- Sb2Te2Se in Cm, No. 8: r2SCAN+D3(BJ) volume 31.0 Å³ per atom [expt.: Sb2Te2Se (R-3m): volume = 30.32 Å³/atom (302 K, diffraction)]
- La3ScN2O3 in Cm, No. 8: MACE-MPA-0+D3(BJ) (machine-learned potential) volume 17.3 Å³ per atom
- Sr2Pt4Si3 in I-4m2: PBEsol volume 19.1 Å³ per atom
- Nb3Pd2Al3 in P-62m: HSE12s volume 16.7 Å³ per atom
- Pd5Zn4Al in P4/mmm, No. 123: PET-OMat-S (machine-learned potential) volume 14.5 Å³ per atom
- simple cubic Po: PET-MAD-S 1.6 (machine-learned potential) volume 36.8 Å³ per atom [expt.: volume = 37.43 Å³/atom (283 K, diffraction)]
- Pt2Te3Se in Pmc21: PET-OMAD-S (machine-learned potential) volume 23.5 Å³ per atom
- WPt3Ni in C2/c, No. 15: r2SCAN volume 14.4 Å³ per atom
- MgCdZn4O6 in Cmmm, No. 65: MACE-MPA-0 (machine-learned potential) volume 10.8 Å³ per atom
- Ba2CuSi2O7 in P-421m: r2SCAN volume 15.3 Å³ per atom [expt.: volume = 15.19 Å³/atom (diffraction)]
- Zn8N4H3F in C222, No. 21: PET-MAD-S 1.6 (machine-learned potential) volume 10.4 Å³ per atom
- Nb2Co3Ge in P63/mmc, No. 194: PBEsol volume 12.8 Å³ per atom
- K4Na2PSb in Amm2, No. 38: r2SCAN volume 33.9 Å³ per atom
- Ni2V2O7 in C2/c, No. 15: r2SCAN+rVV10 (remark: not the ground state) volume 12.9 Å³ per atom [expt.: Ni2V2O7 (P21/c): volume = 11.33 Å³/atom (diffraction)]
- Mg2Cd4Se3S2Te in Cm, No. 8: r2SCAN volume 27.8 Å³ per atom
- ScFe6Ge4 in R-3m: r2SCAN (remark: not the ground state) volume 13.7 Å³ per atom